Simulation summary

| crystal | space group | system | theory | remark | result | observed |
|---|---|---|---|---|---|---|
| Sn2TiS2Se4 | P-3m1, #164 | +1.5% equibiaxial strain in (0001) | CAM-B3LYP | - | calculated band-gap energy 3.3 eV | - |
| Ba4SeTe3 | Pmmm, #47 | - | DFT-r2SCAN | - | atomic volume 42 Å³ per atom | - |
| PtAg4Sn | C2/m | - | DFT (LDA) | - | calculated band-gap energy 0.0 eV | - |
| VWIrNi | Pmmm, #47 | - | DFT-r2SCAN | - | atomic volume 13 Å³ per atom | - |
| triiron nitride | P6322, #182 | - | DFT-PBEsol | - | lowest zone-center optical phonon frequency (negative if imaginary) 137.5 cm^-1 | - |
| TaFe2Ni | P4/mmm, #123 | at 2.5 GPa | LDA+SOC | - | calculated band-gap energy 0.0 eV | - |
| ScPtPdIn | F-43m, #216 | -2.4% equibiaxial strain in (111) | DFT-r2SCAN | without LO-TO splitting | maximum zone-center phonon frequency (no LO-TO splitting) 235 cm^-1 | - |
| SrCaAu2As2 | Imm2, #44 | - | PBEsol+D3(BJ) | - | calculated band-gap energy 0.0 eV | - |
| CsRb3Te2 | P-4m2, #115 | - | PET-OMat-S (machine-learned potential) | - | atomic volume 55 Å³ per atom | - |
| La3AlO | Pm-3m, #221 | lattice fixed to that of La3SnO | DFT-r2SCAN | - | average nearest-neighbor distance ⟨d_NN⟩ 2.740 angstrom; average nearest-neighbor distance at the 12-coordinate Al site 3.579 angstrom | - |
| BeZn3Te4 | I-42m, #121 | - | DFT-r2SCAN | - | lattice parameter a 6.001 angstrom; cell parameter along the c axis 11.98 angstrom; calculated density 5.508 g cm⁻³; average nearest-neighbor distance ⟨d_NN⟩ 2.534 angstrom | - |
| GaAlN2 | R3m, #160 | uniaxially strained by -0.5% along [11-20] | DFT-r2SCAN | - | atomic volume 11 Å³ per atom | - |
| CaScSb | P4/nmm | - | DFT-PBEsol | - | average DOS within approximately ±0.2 eV of the Fermi level 1.110 states/eV per atom; Voigt–Reuss–Hill shear modulus 32.18 GPa; VRH-averaged elastic modulus E 80.08 GPa; elastic modulus C11 88.56 GPa; elastic modulus C12 31.80 GPa; elastic modulus C13 32.28 GPa | - |
| Sn3SiO8 | Cmmm, #65 | - | DFT-r2SCAN | - | bulk modulus B_0 229 GPa | - |
| platinum ditelluride | Fd-3m, #227 | - | DFT-r2SCAN | doubtful: the gap is so narrow that the bands may be crossed or inverted | calculated minimum direct band gap 0.647 eV | PtTe2 (1T monolayer, P-3m1): band gap 0.51 eV (monolayer, film, scanning tunneling spectroscopy) |
| In2Al3P3As2 | R3m, #160 | - | DFT-PBEsol | doubtful: two programs disagree under PBEsol | c-axis component of the lattice thermal conductivity tensor at room temperature 9.116 W m-1 K-1 | - |
| HfW3S6Te2 | P3m1 | - | HSE06+D3(BJ) | - | average DOS within approximately ±0.4 eV of the Fermi level 0.113 states/eV per atom | - |
| MnCoS2 | P-4m2, #115 | - | r²SCAN+rVV10 | - | lowest zone-center optical phonon frequency (negative if imaginary) 249.0 cm^-1 | - |
| RbScO2 | P63/mmc, #194 | at 6 GPa | BEEF-vdW | - | atomic volume 14 Å³ per atom | RbScO2 (P63/mmc) at ambient pressure: volume 14.63 Å³/atom (diffraction) |
| InAl4As2Sb3 | Cm, #8 | - | rev-vdW-DF2 | - | calculated band-gap energy 0.8 eV | - |
| fluorite-type strontium chloride | Fm-3m, #225 | - | HSE06+D3 | - | calculated minimum direct band gap 6.831 eV | band gap 7.5 eV (Cl K and L2) |
| zinc diiodide | P-3m1, #164 | - | HSE06+BSE | - | exciton binding energy (lowest direct state) 0.493 eV; RI at 589 nm (incl. excitons) 2.551 | - |
| Al2Ga3Sb2As3 | Cm, #8 | - | PET-OMAD-S (machine-learned potential) | - | Voigt–Reuss–Hill shear modulus 33.49 GPa; VRH-averaged elastic modulus E 84.20 GPa; highest Gamma-point phonon wavenumber of the calculated cell 343.5 cm^-1; formation energy referenced to the Cm phases of Al5Sb2As3 and Ga5Sb2As3 -5.726 meV per atom; Hill-averaged Poisson ratio 0.257; Vickers hardness H_V from an empirical formula 5.057 GPa | - |
| Hg2PCl2 | C2/m, #12 | - | DFT-r2SCAN | - | lowest zone-center optical phonon frequency (negative if imaginary) 28.83 cm^-1; ⟨ε_∞⟩ 6.295; n_∞ (orientational average) 2.509 | - |